{"formula": "Mn7S2Cl10", "sg": "P-3m1, No. 164", "xc": "r2SCAN+U+rVV10", "remark": "the magnetic order is undecided", "largest local moment [μB]": 4.50, "volume magnetization μ_0M [T]": 0.14}
{"formula": "ScMnGa", "sg": "Imma, No. 74", "xc": "r2SCAN", "largest local moment [μB]": 3.50, "volume magnetization μ_0M [T]": 0.00, "magnitude of the spin polarization at the Fermi level [%]": 0.0, "energy of the lowest non-ferromagnetic order relative to the ferromagnetic state [meV per magnetic atom]": -35}
{"formula": "Mn3ZrF6", "sg": "R-3m, No. 166", "xc": "r2SCAN+U", "largest local moment [μB]": 4.83, "volume magnetization μ_0M [T]": 0.00, "energy of the lowest non-ferromagnetic order relative to the ferromagnetic state [meV per magnetic atom]": -139}
{"formula": "CsCoO2", "sg": "Ima2, No. 46", "xc": "r2SCAN+U", "largest local moment [μB]": 2.72, "volume magnetization μ_0M [T]": 0.00, "energy of the lowest non-ferromagnetic order relative to the ferromagnetic state [meV per magnetic atom]": -317.2, "lab value": "CsCoO2 (Cmce): ordered moment 2.628 μB (for Co, 300 K, neutron powder diffraction)"}
{"formula": "Na6VBr8", "sg": "Fm-3m, No. 225", "xc": "r2SCAN+U+rVV10", "remark": "the magnetic order is undecided", "largest local moment [μB]": 2.62, "volume magnetization μ_0M [T]": 0.09, "energy of the lowest non-ferromagnetic order relative to the ferromagnetic state [meV per magnetic atom]": 0.0}
{"formula": "Cs2LiMnO4", "sg": "Pmn21, No. 31", "xc": "r2SCAN+U", "remark": "the magnetic order is undecided", "largest local moment [μB]": 1.54, "volume magnetization μ_0M [T]": 0.16, "energy of the lowest non-ferromagnetic order relative to the ferromagnetic state [meV per magnetic atom]": 0.0}
{"formula": "MnGaP2", "sg": "I-42d, No. 122", "xc": "r2SCAN", "largest local moment [μB]": 3.71, "volume magnetization μ_0M [T]": 0.57, "magnitude of the spin polarization at the Fermi level [%]": 100, "energy of the lowest non-ferromagnetic order relative to the ferromagnetic state [meV per magnetic atom]": 38}
{"formula": "CsLiMn2Sb2", "sg": "I4mm", "xc": "r2SCAN+rVV10", "largest local moment [μB]": 4.06, "volume magnetization μ_0M [T]": 0.00, "energy of the lowest non-ferromagnetic order relative to the ferromagnetic state [meV per magnetic atom]": -320.9}